[r²SCAN] CdMgYLu (F-43m, No. 216): V/N = 26 Å³/atom
[r2SCAN+rVV10] MgGaSbTe (R3m): formation energy per atom = -0.6 eV/atom
[r²SCAN] Bi₂ScLi₃ (P-3m1, No. 164): V/N = 21 Å³/atom
[HSE06] PbMg₅Li₃Sb₃ (R3m, No. 160): calculated Eg = 0.7 eV
[HSE06] HgIBr (Cmc21): calculated minimum direct band gap = 3.20 eV; vs lab value: HgIBr (alloy, Cmc21): band gap 2.7 eV (approximate absorption edge from UV-vis diffuse reflectance)
[r2SCAN linear response] LiFeO2 (I-42d), transition: Néel: Weiss constant θ from linear-response Jij = -1436 K, spin-wave bandwidth (linear response) = 172 meV, spin-wave speed c from linear-response exchange parameters = 57.4 km s⁻¹
[r²SCAN] ZnCo₂Y₂Si₃ (Amm2, No. 38): V/N = 16 Å³/atom
[r2SCAN+rVV10] SnPdI₆ (P-31c, No. 163): formation energy per atom = -0.2 eV/atom
[HSE06] ordered K₀.₅Na₀.₅MgF₃ (Fm-3m, No. 225): calculated minimum direct band gap = 8.69 eV, density = 3.01 g cm⁻³, formation energy ΔEcp relative to the most competing phases = 26 meV/atom
[r²SCAN] NaBaSb (P4/nmm): V/N = 36 Å³/atom
[r2SCAN+U+rVV10] MnFr₂F₅ (Cmc2₁, No. 36): density = 5.58 g cm⁻³, formation energy ΔEcp relative to the most competing phases = 25 meV/atom
[r2SCAN+rVV10] AcSbTe (Pnma, No. 62): magnetic moment per atom = 0.0 μ_B/atom